At the PBEsol level, NiHgAsBr (P3m1) shows a volume of 22.4 A^3/atom.
According to PBEsol, HfZrTiN3 (P3m1) (+1.2% biaxial strain in the (0001) plane) has a volume of 11.0 A^3/atom.
At the PBE level, dolomite-type SrB2SnO6 (+2% biaxial strain in the (0001) plane) shows a volume of 12.5 A^3/atom. Measurements on unstrained SrB2SnO6 (R-3) find a volume of 11.82 Å³/atom (diffraction).
According to SCAN, SnSiO4 (F-43m) has a volume of 22.1 A^3/atom.
At the PBE level, YFe3 (R-3m) (-1.6% biaxial strain in the (0001) plane) shows a volume of 14.8 A^3/atom.
At the PBEsol level, LaBN2 (P-1) (+3% biaxial strain in the (010) plane) shows a volume of 12.8 A^3/atom. In experiments on unstrained LaBN2 (P-1), the volume is 12.64 Å³/atom (diffraction).
At the PBEsol level, AlNi2Cu2 (R-3m) shows a volume of 11.5 A^3/atom.
According to SevenNet-0 (machine-learned potential), RuCoSn2 (P2_1) (+1% biaxial strain in the (010) plane) has a volume of 17.0 A^3/atom.
At the PBEsol level, kesterite Cu2ZnSnSe4 (I-4) (+1% biaxial strain in the (001) plane) shows a volume of 23.2 A^3/atom. When unstrained Cu2ZnSnSe4 (I-42m) is measured, the volume is 22.93 Å³/atom (diffraction).
According to PBE, SmMn4Ni6Ga2 (P4/nmm) has a volume of 13.8 A^3/atom.
At the PBEsol level, HfNiSi2 (Pmn21) (+1.5% biaxial strain in the (001) plane) shows a volume of 14.0 A^3/atom.
According to rev-vdW-DF2, AlGaN2 (Pmma) has a volume of 15.5 A^3/atom.
According to PBE, Te2V2O9 (Fdd2) (+1% biaxial strain in the (001) plane) has a volume of 14.3 A^3/atom. In the lab, unstrained Te2V2O9 (Fdd2) shows a volume of 13.21 Å³/atom (diffraction).
According to MACE-MPA-0 (machine-learned potential), YMn2Ge2C (P4/mmm) has a volume of 14.2 A^3/atom.
According to optB88-vdW, IrNiSi2 (Pmn21) has a volume of 13.8 A^3/atom.
According to PET-OMat-S (machine-learned potential), Rb2MnTe2 (Ibam) (at 8 GPa) has a volume of 31.3 A^3/atom. As measured, Rb2MnTe2 (Ibam) at ambient pressure has a volume of 39.08 Å³/atom (diffraction).